First-principles data

spinel Cr2CuS4 (relaxed from Fd-3m) was studied in GGA-PBE, where its ρ equals 4.103 g/cm^3, its mean nearest-neighbour distance equals 2.306 Å, its unit-cell parameter a equals 9.857 Å and its minimum nearest-neighbour distance for Cu equals 2.274 Å. Experimentally, Cr2CuS4 (Fd-3m) has a = 9.814 Å (diffraction).